Calculated properties

We ran DFT (r2SCAN) on Hf6N5 (#12) and found that its ΔE_f is -1.7 eV/atom.
We ran r2SCAN+rVV10 on Ag3BaZn2(11-20) (#191) and found that its E_vac − E_F is 3.6 eV.
When PbGeO3 (lead metagermanate) (#148) is calculated with DFT (r2SCAN), the shear elastic modulus is 24 GPa and the modulus of elasticity is 60 GPa.
We ran DFT (r2SCAN) on Rb2C2O4 (Pbam) and found that its incompressibility is 32 GPa.
When BeNPr(101) (#63) is calculated with r2SCAN+rVV10, the E_vac − E_F is 2.7 eV.
When AgRuTe4(111) (#10) is calculated with DFT (r2SCAN), the E_vac − E_F is 5.0 eV.
We ran DFT (PBEsol) on CaMoO3(101) (#62) and found that its specific surface energy is 1.3 J/m^2.
We ran DFT (r2SCAN) on Mg7MnO16 (#148) and found that its atomic volume is 10 Å^3/atom.
We ran an optimally tuned hybrid with spin-orbit coupling on AlCd3CuTe5 (#20) and found that its computed band gap is 1.9 eV.
When a neutral N vacancy (VN) in Li3MnN3Sr (#148) is calculated with DFT (r2SCAN), the change in total cell magnetization due to one vacancy is 1 Bohr magnetons.
When Ni2Be (I4/mmm) is calculated with DFT (r2SCAN) (remark: the magnetic order is undecided), the magnetic moment per atom is 0.0 μB per atom.
When BN (F-43m) is calculated with a learned potential, harmonic, on a structure that the potential relaxed and DFT didn't, the MLIP-predicted lowest ω_opt(Γ) (< 0 if imaginary) is 1088 cm^-1, the highest zone-centre mode wavenumber from an ML force field neglecting LO/TO splitting is 1088 cm^-1, the MLIP-predicted frequency of the softest cell-doubling mode (negative for an unstable mode) is 495 cm^-1, the largest imaginary phonon frequency from a machine-learning potential (given as negative, 0 if none) is 0 cm^-1, the upper limit of the phonon spectrum predicted by an ML potential is 1381 cm^-1 and the average phonon frequency from a machine-learning interatomic potential is 874 cm^-1. When BN (F-43m) is measured, the highest zone-centre phonon is 1056 cm⁻¹ (zinc blende (cubic), Raman scattering).